formula & symmetry & system & theory & remark & result & measured \\
\hline
Ta4GaC3 & P6_3/mmc, hexagonal & - & optB86b-vdW & - & density of states within about 0.4 eV of the Fermi energy 0.300 states/eV per atom & - \\
GeSi11 & R3, rhombohedral & point defect Sn(Ge), 1 in every 4 substituted & GW (G0W0 from r2SCAN) & - & computed widest gap in the density of states around E_F 0.878 eV; computed E_LUMO − E_HOMO 0.878 eV & - \\
SrZnSn2 & P2_1/m, monoclinic & point defect Ga(Zn), x_Ga = 12.5% & r2SCAN meta-GGA & - & density of states within about 0.4 eV of the Fermi energy 0.247 states/eV per atom & - \\
(1 1 0) Mg3Zn2In surface & P4/mmm, tetragonal & d_slab = 4.6 Å & DFT (PBEsol) & doubtful & density of states within about 0.2 eV of the Fermi energy 0.544 states/eV per atom & - \\
Mn3Fe5 & R-3m, rhombohedral & - & PET-OMat-S (machine-learned potential) & not the ground state & cell volume per atom 11 A^3/atom & - \\
TaNiSi & R-3m, rhombohedral & - & r2SCAN-L & - & density of states within about 0.4 eV of the Fermi energy 0.538 states/eV per atom & - \\
SrPbCa2Zn2S6 & Amm2, orthorhombic & - & HSE06 hybrid DFT & - & computed band gap 3.2 eV & - \\
(1 0 0) Ca2Ir2In surface & P4/mbm, tetragonal & d_slab = 13.7 Å & HSE06 hybrid DFT & - & computed band gap 0.0 eV & - \\
BaSr3Cu4O6 & P1, triclinic & - & r2SCANh & doubtful: it includes the strain energy of another functional's geometry & mixing energy relative to Ba2Cu2O3 and Sr2Cu2O3 in the C2/m structure 5.220 meV atom⁻¹ & - \\
M'-LuTaO4 & P2/c & - & DFT (PBEsol) & - & cell volume per atom 12 A^3/atom & volume 11.92 Å³/atom (diffraction) \\
(0 0 1) SrCuInS3 surface & P2_1/m, monoclinic & d_slab = 8.1 Å & r2SCAN meta-GGA & - & surface formation energy 0.4 J/m^2 & - \\
Mg5Zr3Ta & Imm2 & - & PET-OMAD-S (machine-learned potential) & - & B_0 56 GPa & - \\
MgAgBi & P4/nmm, tetragonal & point defect S(Bi), 1 in every 8 substituted & r2SCAN meta-GGA & - & unit-cell edge length a 4.344 Å; unit cell dimension c 7.287 Å; average of the 9 shortest interatomic distances from the doping site 3.102 Å; volume change per atom -2.610 % & - \\
Ni4Au3 & I4/mmm, tetragonal & - & vdW-DF2 & - & magnetic moment per atom 0.3 μ_B/atom & - \\
Cd2Zn2S3Te & R3m, rhombohedral & - & N12-SX & - & computed band gap 0.6 eV & - \\
(1 1 0) Ti3Nb2Ru5 surface & P4/mmm, tetragonal & d_slab = 4.3 Å & r2SCAN meta-GGA & doubtful & density of states within about 0.2 eV of the Fermi energy 0.593 states/eV per atom & - \\
Tl4ZrSe4 & C2/m, monoclinic & nanosheet, 2-layer & DFT-LDA & - & ionization energy 4.7 eV & - \\
Ca2LaNi & P4mm, tetragonal & - & MACE-MPA-0 (machine-learned potential) & - & wavenumber of the lowest-lying optical phonon at the Brillouin zone centre (negative if imaginary) 48.50 cm-1 & - \\
(1 1 0) Ti2MoFe surface & P4/mmm, tetragonal & d_slab = 4.3 Å & r2SCAN meta-GGA & - & surface formation energy 2.4 J/m^2 & - \\
Ti2NbAl3 & P-3m1, trigonal & point defect Ta(Nb), 1 in every 6 substituted & SevenNet-l3i5 (machine-learned potential) & - & energy of substitution 0.2 eV & - \\
RhIn6 & P4/mmm, tetragonal & point defect Zn(In) (site 1 of 3), x_Zn = 8.33% & r2SCAN+SOC & - & density of states within about 0.4 eV of the Fermi energy 0.381 states/eV per atom & - \\
Ca3Al2Si2 & Immm & (010) surface, 11.1 Å film & BLYP & - & density of states within about 0.2 eV of the Fermi energy 0.389 states/eV per atom & - \\
NdFe2Si2 & I4/mmm & (101) surface, 7.3 Å film & PBEsol+DMFT & - & largest paramagnetic-state d-shell local moment at long times 1.150 μ_B; largest instantaneous d-electron local moment 1.949 μ_B; mass enhancement m*/m 2.368 & - \\
GaAl4N5 & I4/m & (110) surface, 18.3 Å film & r2SCAN+D4 & - & surface formation energy 2.6 J/m^2 & - \\
Y6Ga2SeS11 & Cm & - & DFT (PBEsol) & doubtful & harmonic average of the effective mass of holes over crystal directions 0.535 m0 & - \\
KCN6O2 & P-1, triclinic & point defect B(C), 1 in every 4 substituted & HSE06 hybrid DFT & - & unit-cell edge length a 5.128 Å; unit cell dimension b 7.094 Å; unit cell dimension c 8.663 Å; average of the 3 shortest interatomic distances from the doping site 1.479 Å; volume change per atom 0.842 % & - \\
KTaN2 & I-42d, tetragonal & point defect C(N), 1 in every 16 substituted & DFT (PBEsol) & - & energy of substitution 4.1 eV & - \\
Zr2Cu2Si2AsP & P4mm, tetragonal & - & DFT (PBEsol) & - & density of states within about 0.4 eV of the Fermi energy 0.207 states/eV per atom & - \\
MgTa2S4 & Pnnm, orthorhombic & - & PET-MAD-S 1.6+D3(BJ) (machine-learned potential) & - & cell volume per atom 18 A^3/atom & - \\
MoSSe & Pmma, orthorhombic & nanosheet, number of layers: 1 & PBEsol+DMFT & - & computed band gap 1.5 eV & MoSSe (P3m1): optical gap 1.78 eV (film, 1 layer, 0 K, photoluminescence of the neutral exciton) \\
Na5MoNO4 & Cmcm, orthorhombic & point defect S(N), 1 in every 4 substituted & r2SCAN meta-GGA & - & computed E_LUMO − E_HOMO 0.812 eV & - \\
FeCo4Pd2Pt3 & Pmm2 & - & DFT (PBEsol) & - & computed band gap 0.0 eV & - \\